First-principles data

r2SCAN run on BaB2HfO6 in R-3, no. 148 finished: a-axis lattice constant = 5.164 Å, c-axis length = 16.91 Å, D_calc = 5.529 g/cc, mean nearest-neighbour distance = 1.584 Å
r2SCAN run on La2ZrScGe2 in Immm, no. 71 finished: a-axis lattice constant = 4.346 Å, unit-cell edge length b = 4.363 Å, c-axis length = 16.30 Å, D_calc = 6.008 g/cc, mean nearest-neighbour distance = 3.013 Å, d_min(Ge–first shell) = 2.907 Å
r2SCAN run on CsCl-type IrGa in Pm-3m, no. 221 finished: a-axis lattice constant = 3.029 Å, D_calc = 15.65 g/cc, mean nearest-neighbour distance = 2.623 Å, average nearest-neighbor distance around Ir (CN = 8) = 2.623 Å [measured: a = 3.004 Å (CsCl type)]
r2SCAN run on B19 TiAu in Pmma, +1.5% biaxial strain in the (001) plane finished: a-axis lattice constant = 4.676 Å, unit-cell edge length b = 3.006 Å, c-axis length = 4.875 Å, D_calc = 11.87 g/cc, mean nearest-neighbour distance = 2.842 Å, d_min(Au–first shell) = 2.842 Å [measured: TiAu (orthorhombic Pmma): a = 4.632, c = 4.886 Å (300 K, x-ray diffraction, on the paper's own axes)]